compound, space group, method, V/N [A^3/atom], measured
TiNi2Si, "Pnma, No. 62", r2SCAN meta-GGA, 12.4, -
PtCo15Mg16Ge16, "I-42m, No. 121", r2SCAN meta-GGA, 15.4, -
Sc3TaN4, Cmmm, r2SCAN+rVV10, 10.9, -
TiHf2C3, "P-3m1, No. 164", r2SCAN meta-GGA, 11.7, -
indium monoantimonide-I, -, r2SCAN+rVV10, 34.7, volume = 33.85 Å³/atom (diffraction)
Ag2MgGeO4, I-4, r2SCAN meta-GGA, 13.7, -
VMoSi4, P2, r2SCAN meta-GGA, 12.9, -
BeCdS2, "Pna2_1, No. 33", r2SCAN+rVV10, 18.9, -
Ga2TeS2, "Cc, No. 9", r2SCAN meta-GGA, 25.0, -
Pb2SrBaO6, "Pmc2_1, No. 26", r2SCAN+rVV10, 15.1, -
Ga2Pd8Te, "Imma, No. 74", r2SCAN meta-GGA, 15.9, -
Au4Ag3, "Immm, No. 71", r2SCAN meta-GGA, 17.4, -
MgCd4S5, I-4m2, r2SCAN+rVV10, 24.5, -
NbPt2, Immm, r2SCAN meta-GGA, 15.8, volume = 15.60 Å³/atom (diffraction)
gamma-lithium beryllium silicate, -, r2SCAN meta-GGA, 9.0, Li2BeSiO4 (Pc): volume = 8.88 Å³/atom (diffraction)
Au3K3Sb2, "R-3m, No. 166", r2SCAN meta-GGA, 30.6, volume = 29.83 Å³/atom (diffraction)
Bi2PbBa7O2, "I4/mmm, No. 139", r2SCAN meta-GGA, 35.7, -
WMgSrBaO6, "P4/nmm, No. 129", HSE06 hybrid DFT, 12.8, -
Si(SeO3)2, P21/c, r2SCAN+D4, 12.9, -
In31NbS32, Cm, r2SCAN meta-GGA, 24.4, -
InScS3, "Cmc2_1, No. 36", HSE06+D3, 22.3, -
Al24Ga7YN32, "Cm, No. 8", r2SCANh, 10.8, -
YSrLiS3, "C2/m, No. 12", r2SCAN meta-GGA, 22.6, -
Co4Ir5, Immm, r2SCAN meta-GGA, 12.9, -